Compound & Symmetry & Case & measured & Theory & Remark & Result \\
\hline
lithium iron(III) oxide & No. 141 & - & - & DFT (PBEsol) & - & magnetic moment per atom 0.74 μ_B/atom \\
Al₄Hf₂Y & No. 139 & (001) plane strained biaxially by -0.8% & - & MACE-MPA-0 (machine-learned potential) & - & E_strain 1.600 meV/atom; mean in-plane normal stress in the tension-positive convention -1.647 GPa \\
Li₄OBr₂ & No. 139 & (110) plane strained biaxially by -1% & - & AM05 & - & E_strain 0.721 meV/atom; mean in-plane normal stress in the tension-positive convention -0.834 GPa \\
titanium oxybromide & No. 59 & - & volume 18.77 Å³/atom (diffraction) & rVV10 & - & atomic volume 18.3 Å³ per atom \\
GaNi₃Co₄ & No. 139 & - & - & MACE-MPA-0 (machine-learned potential) & without LO-TO splitting & highest-frequency Γ mode without LO–TO splitting 246 cm⁻¹ \\
Ga₆ScMg & No. 123 & - & - & DFT (r2SCAN) & - & formation energy per atom -0.26 eV per atom \\
ZrMoCN & No. 99 & - & - & hybrid DFT (HSE06) & - & calculated band gap 0.00 eV \\
ordered GaTe₀.₅Se₀.₅ & No. 156 & - & - & sX-LDA & - & atomic volume 26.7 Å³ per atom \\
cobalt digermanide & No. 12 & at the lattice parameters of RuGe₂ & - & SG4 & - & density of electronic states g(E) within roughly 0.2 eV on either side of the Fermi level 0.575 states/eV per atom \\
Na₂H₁₁PO₈ & No. 31 & - & - & rVV10 & - & calculated min. direct gap 5.035 eV \\
Pb4Mg2Se5Te & P-3m1 & - & - & hybrid DFT (HSE06) & - & conduction-band effective mass 0.25 m_e \\
chalcopyrite CuAlS2 & I-42d & +1% biaxial strain in the (001) plane & unstrained CuAlS2 (I-42d): electron mass 0.12 m_e (single crystal, exciton reflectivity analysis) & DFT (PBEsol) & - & conduction-band effective mass 0.20 m_e \\
body-centered cubic argon & - & - & Ar (Fm-3m): band gap 14.2 eV (exciton series limit in absorption and reflection) & GW (G0W0@LDA) & - & calculated min. direct gap 13.52 eV \\
ordered Hg₀.₇₅Zn₀.₂₅Te & No. 25 & - & - & MACE-MPA-0 (machine-learned potential) & - & atomic volume 35.1 Å³ per atom \\
CdAu₅Pd₆ & No. 10 & - & - & DFT (r2SCAN) & - & atomic volume 16.3 Å³ per atom \\
C₃H₅N₉ & No. 2 & +3% biaxial strain parallel to (001), zero out-of-plane strain & - & r2SCAN+D3(BJ) & - & conduction-band effective mass 2.65 m_e \\
Cs₂HAuBr₆ & No. 139 & - & - & DFT (r2SCAN) & - & formation energy per atom -1.15 eV per atom \\
MgHg3S2Se2 & R3m & - & - & hybrid DFT (HSE06) & - & atomic volume 26.9 Å³ per atom \\
Sr4In6O12S & I-43m & - & - & DFT (PBEsol) & - & formation energy per atom -1.88 eV per atom \\
Ti₇Rh & No. 225 & - & - & PET-OMAD-S (machine-learned potential) & without LO-TO splitting & highest-frequency Γ mode without LO–TO splitting 255 cm⁻¹ \\
ordered Sc₃Te₀.₅Se₀.₅ & No. 38 & (001) plane strained biaxially by +2% & - & DFT (r2SCAN) & - & E_strain 8.589 meV/atom; mean in-plane normal stress in the tension-positive convention 2.838 GPa \\
Ir5InAl4 & P4/mmm & - & - & DFT (PBEsol) & - & atomic volume 14.0 Å³ per atom \\
Pd₂Ir & No. 139 & - & - & DFT (PBEsol) & - & elastic modulus C13 208.8 GPa; elastic modulus C33 328.3 GPa; elastic modulus C44 121.0 GPa; ν_VRH 0.329; vL (polycrystal) 4.977 km s⁻¹; isotropic aggregate VS 2.513 km s⁻¹ \\
ZnMn₃La₂Ge₄ & No. 115 & - & - & SevenNet-l3i5 (machine-learned potential) & - & GH 32.74 GPa; modulus of elasticity (Hill average) 85.02 GPa; elastic modulus C11 120.5 GPa; elastic modulus C12 46.06 GPa; elastic modulus C13 54.91 GPa; elastic modulus C33 85.92 GPa \\
BaSn2Te3 & P-3m1 & - & - & DFT (r2SCAN) & - & atomic volume 36.3 Å³ per atom \\
GaAl4BP6 & P3m1 & on the lattice of GaAl4BAs6 & - & DFT (PBEsol) & - & elastic modulus C33 137.4 GPa; elastic modulus C44 41.77 GPa; ν_VRH 0.182; vL (polycrystal) 6.727 km s⁻¹; isotropic aggregate VS 4.193 km s⁻¹; ΘD (elastic) 495.8 K \\
Cu₂Mg₂Ca₃As₄ & No. 164 & - & - & vdW-DF-C09 & - & atomic volume 21.0 Å³ per atom \\
AlB2-type CrB2 & P6/mmm & - & ordered moment 0.5 μB (hexagonal C32 (AlB2-type), single crystal, for Cr, neutron scattering) & DFT (LDA) & - & density of electronic states g(E) within roughly 0.2 eV on either side of the Fermi level 0.869 states/eV per atom; average vF 2.691 10⁵ m/s; spin polarization near EF 53.45 %; maximum local spin moment 0.516 μB \\
InAlB₈P₆Sb₄ & No. 6 & under uniaxial strain of +1% in the [010] direction & - & DFT (PBEsol) & - & atomic volume 16.2 Å³ per atom \\
ordered SnS₀.₅Se₀.₅ & No. 160 & - & - & rVV10 & - & calculated min. direct gap 0.987 eV \\
MgCdS2 & P-4m2 & - & - & DFT (r2SCAN) & - & elastic modulus C13 54.07 GPa; elastic modulus C33 72.52 GPa; elastic modulus C44 28.49 GPa; ν_VRH 0.359; vL (polycrystal) 4.975 km s⁻¹; isotropic aggregate VS 2.333 km s⁻¹ \\
Al₂GaMn & No. 139 & - & - & DFT (LDA) & - & density of electronic states g(E) within roughly 0.2 eV on either side of the Fermi level 0.441 states/eV per atom; average vF 3.455 10⁵ m/s; spin polarization near EF -12.06 %; GH 77.81 GPa; modulus of elasticity (Hill average) 195.6 GPa; elastic modulus C11 217.3 GPa \\